La₆Al₂NO in Fm3̄m, no. 225, under biaxial strain of -1% in the (110) plane / r2SCAN meta-GGA / volume: 25.6 Å³ per atom
BaAg2O2 in I41/amd / WC / mean electron effective mass: 0.82 electron masses
HfFe₆Ir in P4/mmm, no. 123 / DFT (PBEsol) / formation energy: -0.05 eV per atom
NbPtAl in P6̄2m, no. 189 / PET-OMAD-S (machine-learned potential) / lowest optical phonon at the zone centre (negative if imaginary): 76.11 cm⁻¹
Cs₂RbTl₃I₆ in C2/m, no. 12, (001) biaxial strain, ε_∥ = -3.6%, ε_⊥ = 0 / r2SCAN meta-GGA / energy relative to the unstrained cell: 12.11 meV/atom / mean in-plane stress, positive in tension: -1.145 GPa
SnPbMg2Se2Te2 in P3m1, -2% biaxial strain in the (0001) plane / TASK / calculated smallest direct gap: 2.818 eV
MoWIr₆Ge₈ in R3, no. 146, pressure: 12 GPa / DFT (PBEsol) / volume: 14.1 Å³ per atom
LiIn₂Te₃I in Cm, no. 8 / r2SCAN meta-GGA / mean electron effective mass: 0.26 electron masses
FeCoPt in P6₃/mmc, no. 194 / MACE-MPA-0 (machine-learned potential) / formation energy: -0.10 eV per atom
NaGeBiTe₃ in P3m1, no. 156 / PET-OMat-S (machine-learned potential) / elastic constant C44: 14.91 GPa / Poisson's ratio (Hill average): 0.290 / longitudinal speed of sound in a polycrystal: 2.916 km/s / transverse speed of sound in a polycrystal: 1.586 km/s / elastic Debye temperature: 166.4 K
Cs₃RbSe₂ in Fmmm, no. 69 / HSE06 hybrid DFT / volume: 48.8 Å³ per atom
TaPt₂S₄Te₂ in C2/m, no. 12 / DFT (PBEsol) / volume: 22.1 Å³ per atom
SnO in Cmce, no. 64, pressure: 6 GPa / rev-vdW-DF2 / mean electron effective mass: 0.22 electron masses
Y4Co2Sn5 in C2/m, +1% biaxial strain in the (010) plane, other dimensions held / r2SCAN meta-GGA / mean distance to the nearest neighbour: 2.764 Å / shortest distance from Y to its first shell of neighbours: 3.048 Å / longest distance from Y to its first shell of neighbours: 3.976 Å
WIr₈ in I4/mmm, no. 139 / r2SCAN meta-GGA (remark: without LO-TO splitting) / highest zone-center phonon frequency: 203 cm⁻¹
CoPtNi₂ in I4̄m2, no. 119 / TM (remark: doubtful: it includes the strain energy of another functional's geometry) / formation energy: -0.06 eV per atom
Gd3Pt2AuIn3 in P-62m, on the lattice of La3Pt2AuIn3 / HSE06 hybrid DFT / net magnetic moment: 2.48 μB per atom
chalcopyrite ZnGeP₂, under biaxial strain of -0.5% in the (110) plane / vdW-DF2 / volume: 22.4 Å³ per atom [experiment: unstrained ZnGeP2 (I-42d): volume = 20.05 Å³/atom (diffraction)]
Ti₅Pt in Cmmm, no. 65, +1% uniaxial strain parallel to [010] / DFT (PBEsol) / volume: 15.9 Å³ per atom
Ti5Co4Cu in P4/mmm / SevenNet-0 (machine-learned potential) / volume: 13.4 Å³ per atom
Zr₄GeC₂Se in P6̄m2, no. 187 / vdW-DF3-opt2 / volume: 16.3 Å³ per atom
V₅Si in Cmmm, no. 65 / DFT (PBEsol) / volume: 12.8 Å³ per atom
Au₂N₄TeSe in P1̄, no. 2, P1̄ ordered phase, 67% dissimilar pairs / PET-OMat-S+D3(BJ) (machine-learned potential) (remark: doubtful: it relaxed to a cell whose proportions differ from the given one's by over 8%) / energy relative to the P1 order: -2.103 meV/atom
L12 PdCu₃, +1% uniaxial strain parallel to [001] / LDA (VWN) / calculated band gap: 0.00 eV [experiment: unstrained PdCu3 (Fm-3m): band gap = 0 eV (a metal, no gap)]